DFT results

DFT-r2SCAN gives orthorhombic ZnLi$_2$SiO$_4$ in Pmn2$_1$ a gap slope with pressure of 49.9 meV/GPa, a theoretical gap slope with log volume of -5.04 eV, a theoretical least direct gap slope with log volume of -5.52 eV and a hydrostatic bulk modulus of 101 GPa.
DFT-r2SCAN gives Cs2SrCd2O4 in C2/m a nearest neighbours (Cd–O) of 2.10 Å, a nearest neighbours (Sr–O) of 2.57 Å and a nearest neighbours (Cs–O) of 2.92 Å.
DFT-r2SCAN gives tetragonal SnFeCu$_2$S$_4$ in I$\bar{4}$2m a bulk over shear modulus of 2.59, a longitudinal sound speed of 5.05 km/s, a transverse sound speed of 2.55 km/s, a mean sound speed of 2.86 km/s, a Debye temperature of 315 K and a minimum lattice thermal conductivity of 0.77 W/(m K).
DFT-r2SCAN gives hilgardite-1A (Ca$_2$B$_5$O$_9$Cl·H$_2$O) an elastic constant (C11) of 227 GPa, an elastic constant (C12) of 56.1 GPa, an elastic constant (C13) of 57.0 GPa, an elastic constant (C22) of 151 GPa, an elastic constant (C23) of 34.6 GPa and an elastic constant (C33) of 151 GPa.
r2SCAN+rVV10 predicts that CsRbAg2Br4 in P4/mmm has a hole mass (in the ab plane) of 0.41 m_e.
DFT-r2SCAN predicts that Hf2Ni2Cu3 in C2/m has an absorption of a small sphere in water (400 to 700 nm) of 16 μm²/μm³ and an absorption of a small sphere in water (700 to 1350 nm) of 4.9 μm²/μm³.
DFT-r2SCAN predicts that orthorhombic PdSrRaF$_6$ in Aea2 has a volume of 18 Å³ per atom.
DFT-r2SCAN predicts that CaIrGe in P4/nmm has a shear modulus of 51.4 GPa, a Young's modulus of 127 GPa, a Poisson ratio of 0.24, a density of 8.34 g/cm³, a hydrostatic bulk modulus of 75.9 GPa and a universal anisotropy index of 0.95.
r2SCAN+U gives monoclinic NbTi$_3$O$_8$ in C2/m a hole mass (at 45° from c) of 5.7 m_e and a hole mass (along b) of 8.5 m_e.
DFT-r2SCAN predicts that monoclinic Ta$_3$H$_2$ in C2/m has a colour CIELAB (L*) of 77, a colour CIELAB (a*) of 0.00, a colour CIELAB (b*) of 1 and a colour CIELAB (C*) of 1.
GW (G0W0@r2SCAN) gives ZrCuSiAs-type ZnLaAsO in P4/nmm a theoretical least direct gap of 1.61 eV, a quasiparticle weight at valence top of 0.78, a quasiparticle weight at conduction bottom of 0.80, a theoretical band gap with spin-orbit coupling of 1.51 eV and a theoretical least direct gap with spin-orbit coupling of 1.51 eV. Measurements on it find a band gap of 1.5 eV (tetragonal ZrCuSiAs-type, quoted from earlier work) and an optical gap of 1.5 eV (direct allowed; weak absorption tail below 3 eV, assigned with bulk data and calculations, optical absorption).
DFT-r2SCAN gives V2Ru3In in P4/mmm a permittivity at 633 nm (ε1) of 14 and a permittivity at 633 nm (ε2) of 38.
DFT-r2SCAN predicts that orthorhombic Cu$_6$La$_3$Ba$_3$O$_{14}$ in Fmm2 has a states at the Fermi level of 0.060 per eV per atom.
DFT-r2SCAN predicts that Hf6Zn5Ga in Immm has a colour CIELAB (L*) of 80, a colour CIELAB (a*) of -1, a colour CIELAB (b*) of 2 and a colour CIELAB (C*) of 2.
DFT-r2SCAN predicts that Mg5Rh4Bi in P4/mmm has a volume of 17 Å³ per atom.
r2SCAN+rVV10 gives orthorhombic Bi$_3$Ba$_7$N$_2$ in Cmmm an electrons per atom (filled shells, N 2p) of 4.6 and a band centre from the Fermi level (filled shells, N 2p) of -1.46 eV.